Computed values

We ran HSE on Pr substituting for La in orthorhombic LaGaO3 in Pnma (1 in 8) (remark: doubtful) and found that its calculated max. energy gap near EF is 4.986 eV. In the lab, undoped LaGaO3 (Pnma) shows a band gap of 4.4 eV.

When a neutral La vacancy defect (v_{La}) (site 1 of 2) in Al₂FeLa₃O₉ in P3̄m1, #164 (45 atoms per supercell) is calculated with WC, the calculated max. energy gap near EF is 0.838 eV and the calculated E_gap (HOMO-LUMO) is 0.000 eV.

We ran HSE on wurtzite-stannite Ag₂HgS₄Sn and found that its calculated max. energy gap near EF is 1.028 eV and its calculated E_gap (HOMO-LUMO) is 1.028 eV. When Ag2HgS4Sn (Pmn21) is measured, the band gap is 1.32 eV (wurtzite-stannite).

We ran CAM-B3LYP on Ir incorporated on the Ge sublattice (Ir_{Ge}) (site 3 of 3) in CaGe₂O₅ in P1̄, #2 (1 in every 8 substituted) and found that its calculated max. energy gap near EF is 5.622 eV, its calculated E_gap (HOMO-LUMO) is 5.622 eV, its total spin magnetic moment of the cell is 1 μB and its largest on-site spin moment is 0.464 μB.

When P substituting for Te in TeO3 in R-3c (1 in 8) is calculated with r²SCAN, the calculated max. energy gap near EF is 1.401 eV and the calculated E_gap (HOMO-LUMO) is 0.000 eV. In the lab, undoped TeO3 (VF3-type rhombohedral (phase I, beta-TeO3), R-3c) shows a band gap of 3.25 eV (powder).

When Se incorporated on the P sublattice (Se_{P}) in ordered Ga₀.₇₅Al₀.₂₅P in I4̄2m, #121 (1 in every 16 substituted) is calculated with revTPSS, the calculated max. energy gap near EF is 1.317 eV and the calculated E_gap (HOMO-LUMO) is 0.000 eV.

We ran HISS on GaO₂PS₂ in P1, #1 and found that its calculated max. energy gap near EF is 4.961 eV and its calculated E_gap (HOMO-LUMO) is 4.961 eV.

When SrSnF6 in P312 is calculated with r2SCANh, the calculated max. energy gap near EF is 7.709 eV and the calculated E_gap (HOMO-LUMO) is 7.709 eV.

When a neutral H interstitial defect (Hᵢ) in rock-salt SSr (32 atoms per supercell) is calculated with PBEsol+D3(BJ), the calculated max. energy gap near EF is 1.104 eV and the calculated E_gap (HOMO-LUMO) is 0.583 eV. When undoped SSr (Fm-3m) is measured, the band gap is 4.1 eV (298 K).

We ran DFT-LDA on a neutral Mg vacancy defect (v_{Mg}) (site 2 of 3) in Cd₂HgMg₃S₆ in Cm, #8 (36 atoms per supercell) and found that its calculated max. energy gap near EF is 1.339 eV and its calculated E_gap (HOMO-LUMO) is 0.000 eV.

When Si incorporated on the In sublattice (Si_{In}) in BaHInSn in P3m1, #156 (1 in every 9 substituted) is calculated with r2SCAN+rVV10, the calculated max. energy gap near EF is 0.324 eV and the calculated E_gap (HOMO-LUMO) is 0.000 eV.

When Si incorporated on the Ga sublattice (Si_{Ga}) (site 1 of 6) in Ga₂NP in Cm, #8 (1 in every 12 substituted) is calculated with HSE, the calculated max. energy gap near EF is 0.472 eV and the calculated E_gap (HOMO-LUMO) is 0.000 eV.

We ran r2SCAN+D3(BJ) on MgP₄ in P2₁/c, #14 and found that its calculated max. energy gap near EF is 0.752 eV and its calculated E_gap (HOMO-LUMO) is 0.752 eV.

We ran TM on Se substituting for Ag in α-AgGaO2 in R-3m (1 in 7) and found that its calculated max. energy gap near EF is 0.574 eV and its calculated E_gap (HOMO-LUMO) is 0.000 eV. Experimentally, undoped AgGaO2 (3-layer polytype, R-3m) has a band gap of 2.5 eV (powder, diffuse reflectance).

We ran HSE on In incorporated on the Ge sublattice (In_{Ge}) in GeSc₂Se₄ in I4₁/amd, #141 (1 in every 4 substituted) and found that its calculated max. energy gap near EF is 0.484 eV and its calculated E_gap (HOMO-LUMO) is 0.000 eV.

We ran HISS on a neutral H interstitial defect (Hᵢ) in Ag₂Cr₃S₈Ta in P2/m, #10 (28 atoms per supercell) (remark: not the ground state) and found that its calculated max. energy gap near EF is 1.468 eV, its calculated E_gap (HOMO-LUMO) is 1.468 eV, its total spin magnetic moment of the cell is 19 μB and its largest on-site spin moment is 3.012 μB.

We ran HSE on a neutral Ag interstitial (Agᵢ) in AgF₆KZr in P312, #149 (27 atoms per supercell) and found that its calculated max. energy gap near EF is 2.736 eV, its calculated E_gap (HOMO-LUMO) is 0.934 eV, its total spin magnetic moment of the cell is 1 μB and its largest on-site spin moment is 0.136 μB.

We ran vdW-DF2 on ordered GeS₀.₅Se₀.₅ in Cm, #8 and found that its calculated max. energy gap near EF is 0.415 eV and its calculated E_gap (HOMO-LUMO) is 0.415 eV. Measurements on GeS0.5Se0.5 (alloy, Pnma) find a band gap of 1.38 eV (polarised absorption and photoreflectance).

When Cs2TeO2F4 in C2/m is calculated with HSE, the calculated max. energy gap near EF is 5.233 eV and the calculated E_gap (HOMO-LUMO) is 5.233 eV.

When S substituting for O (site 1 of 2) in YLu2ScO6 in R3 (1 in 24) is calculated with HSE, the calculated max. energy gap near EF is 5.331 eV and the calculated E_gap (HOMO-LUMO) is 5.331 eV.

When LaPSeSr in R3m, #160 is calculated with PBEsol+D3(BJ), the calculated max. energy gap near EF is 0.939 eV and the calculated E_gap (HOMO-LUMO) is 0.939 eV.

When Ag₆ClF₃Mo₂O₇ in P3m1, #156 is calculated with HSE, the calculated max. energy gap near EF is 3.139 eV and the calculated E_gap (HOMO-LUMO) is 3.139 eV.

When S substituting for Br in Sr2H2BrI in P4mm (1 in 4) is calculated with HSE, the calculated max. energy gap near EF is 2.763 eV, the calculated E_gap (HOMO-LUMO) is 1.243 eV, the total spin magnetic moment of the cell is 1 μB and the largest on-site spin moment is 0.734 μB.

We ran HSE06+D3(BJ) on Hf₃SSe₉Zr₂ in P3m1, #156 and found that its calculated max. energy gap near EF is 1.010 eV and its calculated E_gap (HOMO-LUMO) is 1.010 eV.